Simulation summary

Crystal; Space group; Theory; Remark; Formation energy [eV/atom]; observed
Hf2Au3Zn; P4mm, No. 99; r2SCAN; -; -0.4; -
TiNi2; Cmcm, No. 63; PBEsol; -; -0.4; -
ZnHg3S2Te2; R3m, No. 160; LDA; -; -0.2; -
GaScGe2O7; C2, No. 5; PBEsol; -; -2.2; -
ScSiSe3; R-3, No. 148; PET-OMAD-S+D3(BJ) (machine-learned potential); -; -1.0; -
SnWS4; P2/m, No. 10; r2SCAN+rVV10; -; -0.6; -
tetragonal SrZrO3; I4/mcm; PBEsol; -; -3.4; SrZrO3 (Pnma): formation enthalpy -1767.3 kJ/mol (298 K)
Pb5Si3; P-43m, No. 215; r2SCAN; -; 0.4; -
YNi2In; P63/mmc, No. 194; SevenNet-0 (machine-learned potential); -; -0.4; -
CuHg2GaS4; I-4, No. 82; GAM; -; -0.2; -
Ti2Ge; I4/mmm, No. 139; PBEsol; -; -0.6; -
Sc4HfCd; P4/mmm, No. 123; PBEsol; -; -0.1; -
CsYIn2Br3Cl3; P1; HSE06; -; -1.7; -
KAgAlGaS4; I-4; r2SCAN; -; -0.9; -
La4IrZn3; P4/mmm; HSE06; -; -0.4; -
Sc2ZrAlC; P4/mmm, No. 123; PBEsol; -; -0.6; -
Sc3SbS3; Cm, No. 8; PBEsol; -; -1.2; -
TaRu4CN4; P3m1, No. 156; PBEsol; -; 0.3; -
CaPd3B; P4mm; r2SCAN; -; -0.6; -
MgS; F-43m, No. 216; RPA@r2SCAN; -; -1.8; MgS (Fm-3m): formation enthalpy -346 kJ/mol, or -1.793 eV/atom (298.15 K)
Na2Fe2OS2; I4/mmm, No. 139; r2SCAN; -; -1.1; -
ZrPtGe; P21/m, No. 11; PET-OMat-S (machine-learned potential); -; -0.6; -
Co4Ni2Al3In3; I4/mmm, No. 139; PET-OMat-S (machine-learned potential); -; -0.2; -
ZnGeN2; R-3m, No. 166; RPA@r2SCAN; -; 0.1; -
PdAu3; I4/mmm, No. 139; PET-OMat-S (machine-learned potential); -; -0.1; PdAu3 (alloy, Fm-3m): formation enthalpy -32 kJ/mol (298 K, direct reaction calorimetry)
SrWO4; P2/c, No. 13; LDA; -; -2.9; SrWO4 (I41/a): formation enthalpy -398.3 kcal/mol (298 K)
LaAg4In; Cmmm, No. 65; HSE06; -; -0.3; -
PtAu2; I4/mmm, No. 139; AM05; doubtful: it includes the strain energy of another functional's geometry; 0.0; -
HfZr3Ta2Nb2Ge4; C2, No. 5; PBEsol; -; -0.7; -
Hf2NiSn3; R-3m, No. 166; LAK; -; 0.1; -
Cd2Al; P-62m, No. 189; PBEsol; -; 0.1; -
Mg2Si2PSb3; C2, No. 5; optB86b-vdW; -; -0.1; -